First-principles data

1. chalcopyrite copper iron sulfide: r2SCAN+rVV10, averaged at 300 K average hole effective mass 1.02 m₀
2. CaMnNiGe2 (space group P4/nmm, no. 129): r²SCAN enthalpy of formation -0.53 eV per atom
3. ThBiPo (space group P4/nmm, no. 129): anisotropic Eliashberg theory in PBEsol T_c (aniso. Eliashberg) 0.0 K
4. alpha-quartz germania (space group P3_121, no. 152): r²SCAN ε_inf 2.95, minimum optical vibrational frequency 122 1/cm, maximum zone-center phonon frequency with LO-TO splitting 965 1/cm, Reststrahlen band width (Re ε < 0) within 770–1250 cm⁻¹ 88 1/cm; vs measured: GeO2 (P42/mnm): electronic permittivity = 4.1 (in the basal plane)
5. Nb2SnSb3 (space group Cm, no. 8): r2SCAN+rVV10 enthalpy of formation -0.27 eV per atom
6. BaAlGe (space group P-6m2, no. 187): rev-vdW-DF2 enthalpy of formation -0.54 eV per atom
7. AgNbMoO6 (space group Ima2, no. 46): r²SCAN cell volume per atom 15.9 A^3/atom
8. ordered CsBr2.25Cl0.75 (space group Pm, no. 6), gap: HSE06, wavelength: 589, thickness: 500: r2SCAN+rVV10 with independent particles and HSE06's gap, at long wavelengths long-wavelength refractive index (IPA) 1.99, zero-frequency birefringence at the independent-particle level 0.597
9. Li4TeO5 (space group P-1, no. 2): r²SCAN enthalpy of formation -1.91 eV per atom
10. Ta5AlC4 (space group R-3m, no. 166): r²SCAN ρ 12.97 g cm⁻³, energy above the convex hull of competing phases 60 meV atom⁻¹, cohesive energy of the solid 7.99 eV per atom, total DOS at the Fermi energy 0.48 per eV per atom
11. Sc2TcPd (space group P4/mmm): r²SCAN ρ 7.07 g cm⁻³, energy above the convex hull of competing phases 22 meV atom⁻¹, cohesive energy of the solid 5.19 eV per atom, total DOS at the Fermi energy 0.84 per eV per atom
12. Na2(NO2)(NO3) (space group P1, no. 1): r²SCAN (remark: without LO-TO splitting) highest Γ-point phonon frequency 1396 1/cm
13. Mg2TiIr5B2 (space group P4/mbm): a learned potential, Reuss's bound at 300 K, on a structure that the potential relaxed and DFT didn't Reuss bulk modulus at 300 K from a machine-learning interatomic potential 226 GPa
14. AuCrSe2 (space group R-3m, no. 166): r2SCAN+rVV10 cell volume per atom 22.0 A^3/atom
15. Li4Au2InSn (space group R3m): r²SCAN ρ 8.00 g cm⁻³, energy above the convex hull of competing phases -1 meV atom⁻¹, cohesive energy of the solid 2.89 eV per atom, total DOS at the Fermi energy 0.27 per eV per atom
16. KN3 (space group Pnnm): r2SCAN+rVV10 cell volume per atom 19.0 A^3/atom; vs measured: KN3 (I4/mcm): volume = 16.62 Å³/atom (diffraction)